Calculated properties

Q: What does r2SCAN meta-GGA give for Ti3NbRh4 (Pmma)?
A: The mean Bader basin volume (Ti) is 9.8 Å³, the mean Bader basin volume (Nb) is 13.7 Å³ and the mean Bader basin volume (Rh) is 19.4 Å³.

Q: What does r2SCAN meta-GGA give for RhPaTiO6 (P42nm)?
A: The formation energy is -2.8 eV/atom.

Q: What does r2SCAN+U give for BeMoF5 (C2/c)?
A: The quadrupole coupling size (Mo) is 0.650 MHz and the highest NQR line (Mo) is 0.194 MHz.

Task: estimate the HSE06 hybrid DFT result for Ni2Pd3Pt3 (Pmmm).
Answer: theoretical band gap 0.0 eV

Task: estimate the r2SCAN meta-GGA result for Ca5CuGa4 (P4/mmm).
Answer: plasma frequency 5.63 eV, rms Fermi velocity 7.81 ×10⁵ m/s, resistivity times mean free path 13.1 ×10⁻¹⁶ Ω m², lowest plasma frequency 5.03 eV, highest plasma frequency 5.90 eV and resistivity times mean free path along best axis 11.5 ×10⁻¹⁶ Ω m²

Task: estimate the r2SCAN shifted to the HSE06 gap result for Na2PdPtO4 (P2/m).
Answer: refractive index at long wavelengths 2.30, electronic permittivity 5.29, refractive index at 589 nm 2.43, birefringence at long wavelengths 0.403, birefringence at 589 nm 0.523 and Abbe number 12

Task: estimate the r2SCAN+rVV10 result for Sr3Y3ScTe8 (R-3m).
Answer: colour CIELAB (L*) 54, colour CIELAB (a*) -4, colour CIELAB (b*) -11 and colour CIELAB (C*) 11

Task: estimate the r2SCAN meta-GGA result for barium digermanide (Pnma).
Answer: hole mass (along a) 0.32 m_e, hole mass (along c) 0.74 m_e and hole mass (along b) 0.83 m_e

Q: What does r2SCAN+rVV10 give for C12H8Br2O2S (C2/c)?
A: The electrons per atom (filled shells, C 2p) is 2.8, the band centre from the valence band top (filled shells, C 2p) is -4.51 eV, the electrons per atom (filled shells, H 1s) is 0.7, the band centre from the valence band top (filled shells, H 1s) is -5.62 eV, the electrons per atom (filled shells, O 2p) is 4.8 and the band centre from the valence band top (filled shells, O 2p) is -3.05 eV.

Q: What does r2SCAN meta-GGA give for CaGeF (R-3m)?
A: The mean electron effective mass is 0.31 m_e.

Q: What does r2SCAN+U give for LiPuVF6 (P-31c)?
A: The mean Bader charge (Li) is 0.92 e, the mean Bader charge (Pu) is 2.34 e, the mean Bader charge (V) is 1.63 e and the mean Bader charge (F) is -0.82 e.

Task: estimate the r2SCAN+rVV10 result for CsLiCeTe3 (P21/m).
Answer: electrons per atom (filled shells, Cs 5p) 6.0, band centre from the valence band top (filled shells, Cs 5p) -8.01 eV, electrons per atom (filled shells, Ce 5d) 2.2, electrons per atom (filled shells, Ce 4f) 1.0, band centre from the valence band top (filled shells, Ce 4f) -0.50 eV and electrons per atom (filled shells, Te 5s) 1.7

Q: What does r2SCAN+rVV10 give for KCuPuTe3 (Cmcm)?
A: The sizes of spin moments (with spin-orbit coupling, Pu) is 4.34 μB.

Q: What does r2SCAN meta-GGA give for AgAu3Zn5 (P63/mcm)?
A: The electrons per atom (filled shells, Ag 4d) is 9.9, the band centre from the Fermi level (filled shells, Ag 4d) is -5.34 eV, the electrons per atom (filled shells, Au 5d) is 9.8, the band centre from the Fermi level (filled shells, Au 5d) is -5.21 eV, the electrons per atom (filled shells, Zn 3d) is 10 and the band centre from the Fermi level (filled shells, Zn 3d) is -7.86 eV.

Q: What does HSE06 hybrid DFT give for AgMnCl3 (R-3)?
A: The sizes of the largest moments within atomic spheres (Mn) is 4.50 μB.

Q: What does r2SCAN meta-GGA give for LiLuIn2F6 (Fm-3m)?
A: The distance to the next valence band is 0.05 eV.

Task: estimate the r2SCAN meta-GGA result for Ti2Fe2Ni2GaAl (P-4m2).
Answer: wavelength (dip in reflectance) 460 nm and reflectance (dip in reflectance) 48 %

Q: What does r2SCAN+rVV10 give for La3IrTe2 (Fddd)?
A: The states at Fermi level with spin-orbit coupling is 0.52 per eV per atom.

Task: estimate the r2SCAN meta-GGA result for Ir5Ga6 (Immm).
Answer: mean Bader charge (Ir) -0.97 e and mean Bader charge (Ga) 0.81 e

Task: estimate the r2SCAN meta-GGA result for Pd6AgZn (C2/m).
Answer: states at the Fermi level 0.84 per eV per atom

Task: estimate the r2SCAN meta-GGA result for Ni2PdPt3 (P4/mmm).
Answer: sizes of spin moments (with spin-orbit coupling, Ni) 1.01 μB, sizes of spin moments (with spin-orbit coupling, Pd) 0.24 μB, sizes of spin moments (with spin-orbit coupling, Pt) 0.37 μB and net spin moment (with spin-orbit coupling) 3.19 μB per formula unit

Q: What does r2SCAN meta-GGA give for ZrTi2 (Cmcm)?
A: The states at the Fermi level per eV per atom of its element (Zr 4d) is 0.63 and the states at the Fermi level per eV per atom of its element (Ti 3d) is 0.87.

Task: estimate the r2SCAN meta-GGA result for Sr2AmVO6 (Fm-3m).
Answer: interband ε2 (3 eV) 0.83 and interband ε2 (5 eV) 2.6

Q: What does r2SCAN with spin–orbit coupling give for Fe3Sn (Pmmn)?
A: The magnetic anisotropy constant is 0.088 MJ/m³, the magnetic anisotropy energy is 0.010 meV per magnetic atom and the spin magnetisation is 1.65 T.
Experimentally, Fe3Sn (P63/mmc) has a magnetic anisotropy constant of -1.23 MJ/m³ (at 2 K, by magnetometry, on a single crystal) and a saturation magnetisation of 1.48 T (300 K).